First-principles data

Hf3Ta2NbC6 in P-3m1, #164 | HSE12+SOC | electronic density of states near the Fermi level (within about 0.4 eV): 0.220 states/eV per atom
ordered Hf0.5Ti0.5Ni2 in F-43m, #216 | MS1 | electronic density of states near the Fermi level (within about 0.4 eV): 0.956 states/eV per atom
Mo2Ge in P-31m, #162 | r2SCAN meta-GGA | electronic density of states near the Fermi level (within about 0.4 eV): 0.513 states/eV per atom
9R-BaRuO3, uniaxial strain ∥ [0001]: -0.8% | r2SCAN+SOC | electronic density of states near the Fermi level (within about 0.4 eV): 0.585 states/eV per atom | E(ε) − E(0): 0.599 meV/atom | σ_uniaxial (tensile > 0): -1.799 GPa
Zr2VN3 in C2/m, #12 | r2SCAN meta-GGA | electronic density of states near the Fermi level (within about 0.4 eV): 0.315 states/eV per atom | spin polarisation near the Fermi level: 22.41 % | largest atomic spin magnetic moment: 1.973 μB
Sn2GeSi9 in P3m1, #156, uniaxial strain ∥ [0001]: +2.4% | r2SCAN-L | electronic density of states near the Fermi level (within about 0.4 eV): 0.131 states/eV per atom | E(ε) − E(0): 7.020 meV/atom | σ_uniaxial (tensile > 0): 4.005 GPa
SrMgZn2Si2 in C2/m, #12 | r2SCAN meta-GGA | electronic density of states near the Fermi level (within about 0.4 eV): 0.161 states/eV per atom
B2 TiCo | AM05 (remark: doubtful: the run may have ended in a false, metastable or unconverged electronic or spin state) | electronic density of states near the Fermi level (within about 0.4 eV): 1.352 states/eV per atom | largest atomic spin magnetic moment: 0.000 μB
Y5Si2O12 in C2/m, #12 | BEEF-vdW | electronic density of states near the Fermi level (within about 0.4 eV): 0.537 states/eV per atom
V4SiTe8 in F-43m | DFT-LDA (remark: doubtful: the run may have ended in a false, metastable or unconverged electronic or spin state) | electronic density of states near the Fermi level (within about 0.4 eV): 0.710 states/eV per atom | spin polarisation near the Fermi level: 1.15 % | largest atomic spin magnetic moment: 0.764 μB
Co2Ni4Pt3 in C2/m, #12 | r2SCAN meta-GGA | electronic density of states near the Fermi level (within about 0.4 eV): 0.883 states/eV per atom | spin polarisation near the Fermi level: -64.90 % | largest atomic spin magnetic moment: 2.146 μB | mixing enthalpy with respect to P-3m1 Ni2Pt and P-3m1 Co2Pt: -17.61 meV/atom
Ni8AgAu in P2/m, #10 | r2SCAN meta-GGA | electronic density of states near the Fermi level (within about 0.4 eV): 1.059 states/eV per atom | spin polarisation near the Fermi level: -71.31 % | frequency of the highest optical mode at Γ in the computed cell: 297.9 cm⁻¹ | largest atomic spin magnetic moment: 0.825 μB | mixing enthalpy with respect to R-3m Ni4Ag and R-3m Ni4Au: -9.001 meV/atom
kusachiite (Bi2CuO4) | DFT (PBEsol) (remark: not the ground state) | electronic density of states near the Fermi level (within about 0.4 eV): 0.167 states/eV per atom | spin polarisation near the Fermi level: 46.69 % | largest atomic spin magnetic moment: 0.530 μB; vs experimental value: ordered moment 0.63 μB (for Cu, very low temperature)
TiMo3 in Immm, #71 | vdW-DF-C09 | electronic density of states near the Fermi level (within about 0.4 eV): 0.694 states/eV per atom
Sc3RuAl2 in P4/mmm, #123 | optB86b-vdW | electronic density of states near the Fermi level (within about 0.4 eV): 0.409 states/eV per atom
Sc8In2AlGa in Imm2, #44 | MS-PBEl | electronic density of states near the Fermi level (within about 0.4 eV): 1.097 states/eV per atom
CoPt3Si8 in Cmmm, #65 | HSE06 hybrid DFT | electronic density of states near the Fermi level (within about 0.4 eV): 0.123 states/eV per atom | Hill shear modulus: 39.66 GPa | isotropic Young's modulus in the Voigt–Reuss–Hill (VRH) scheme: 110.7 GPa | Poisson's ratio (Voigt–Reuss–Hill average): 0.396 | vL (polycrystal): 5.346 km/s | speed of sound (shear waves, polycrystal): 2.217 km/s
MgY3Si2 in P4/mmm, #123 | r2SCAN+D3(BJ)-ATM | electronic density of states near the Fermi level (within about 0.4 eV): 0.769 states/eV per atom
BaAuO2 in C2/m, #12 | HSE03 (remark: doubtful: this method may have relaxed the cell to another structure than the given one) | electronic density of states near the Fermi level (within about 0.4 eV): 0.863 states/eV per atom
Sc2TiNbO7 in Cm | vdW-DF-cx | electronic density of states near the Fermi level (within about 0.4 eV): 0.350 states/eV per atom
SrNiC in P42/mmc, #131 | revTPSS | electronic density of states near the Fermi level (within about 0.4 eV): 0.472 states/eV per atom
spinel MgV2O4, uniaxial strain ∥ [001]: -1.6% | r2SCAN+rVV10 (remark: not the ground state) | electronic density of states near the Fermi level (within about 0.4 eV): 0.485 states/eV per atom | spin polarisation near the Fermi level: 99.53 % | largest atomic spin magnetic moment: 1.641 μB | E(ε) − E(0): 0.098 meV/atom | σ_uniaxial (tensile > 0): 0.154 GPa; vs experimental value: MgV2O4 (Fd-3m): ordered moment 0.47 μB (for V, the component along c, at a low temperature, by neutron diffraction, on a single crystal)
PdSi in P4/nmm, #129 | DFT-LDA | electronic density of states near the Fermi level (within about 0.4 eV): 0.253 states/eV per atom
Nb4VCrC2N4 in Cm, #8 | optPBE-vdW | electronic density of states near the Fermi level (within about 0.4 eV): 0.412 states/eV per atom | mixing enthalpy with respect to Amm2 Nb2VCN2 and Amm2 Nb2CrCN2: -7.916 meV/atom